monoclinic AgKGeO₃ (space group C2/c)
functional: SevenNet-l3i5 (machine-learned potential)
atomic volume: 16.9 Å³/atom

monoclinic Ta₂YLa₅O₁₄ (space group C2/m)
functional: MACE-MPA-0 (machine-learned potential)
remark: doubtful: the cell and its end members may not have kept one structure
enthalpy of mixing ΔH_mix from the Cmcm end members La₃TaO₇ and Y₃TaO₇: 17.75 meV atom⁻¹

rhombohedral diindium trisulfide (In₂S₃) (space group R3̄c), (0001) face, 11.6-Å-thick slab
functional: HSE06@PBE
calculated bandgap: 1.71 eV
experiment: bulk In2S3 (β, I41/amd): band gap 2.0 eV

trigonal Zn₃S₂Se(112̄0) surface (space group P3m1), 3.9-Å-thick slab
functional: DFT (PBE)
calculated bandgap: 2.75 eV

hexagonal WNbO₄ (space group P6̄m2), point defect V_O (q = 0) (next to 3 W), periodic cell with 24 atoms
functional: PBE+D3(BJ)
mean outward relaxation of the nearest neighbours around the defect: -0.014 Å
maximum host-atom displacement: 0.042 Å

1T-TiSe2 (space group P-3m1), neutral Ti interstitial, 27-atom cell, Ti-rich
functional: PBE+D3(BJ)
formation energy E_f: -1.94 eV

YNbPd (space group I4mm)
functional: DFT (PBEsol)
unit-cell parameter a: 3.228 Å
lattice constant c: 11.51 Å
D_calc: 7.977 g/cc
mean nearest-neighbour (NN) spacing: 2.837 Å
shortest interatomic contact: 2.691 Å

cubic ordered Al₀.₈₇₅Ga₀.₁₂₅ (space group Fm3̄m)
functional: DFT (r2SCAN)
mean density of states in a window of roughly ±0.4 eV centred on E_F: 0.367 states/eV per atom
ΔH_mix from the Fm3̄m end members Al and Ga: 9.579 meV atom⁻¹

monoclinic Ag₆TlKSe₄ (space group Cm)
functional: DFT (PBE)
atomic volume: 24.8 Å³/atom

rhombohedral sodium bismuth disulfide (NaBiS₂) (space group R3̄m), (112̄0) face, 4.1-Å-thick slab
functional: rSCAN
calculated bandgap: 2.61 eV
experiment: NaBiS2 (alloy, Fm-3m): band gap 1.4 eV (nanostructure, optical absorption)

tetragonal LaVO4 (space group I41/amd), (100) surface, 3.8 Å film
functional: WC
ionization potential: 6.69 eV

rhombohedral ordered Na₀.₅Li₀.₅Ta₀.₅Nb₀.₅O₃ (space group R3)
functional: MACE-MPA-0 (machine-learned potential)
c44: 20.21 GPa
highest Γ-point phonon frequency of the simulation cell: 769.6 cm⁻¹
enthalpy of mixing ΔH_mix from the R3 end members NaLiNb₂O₆ and NaLiTa₂O₆: -2.263 meV atom⁻¹
Poisson's ratio ν_H in the Hill approximation: 0.291
longitudinal sound velocity v_l (polycrystalline): 4.811 km s⁻¹
transverse elastic wave velocity in the polycrystal: 2.612 km s⁻¹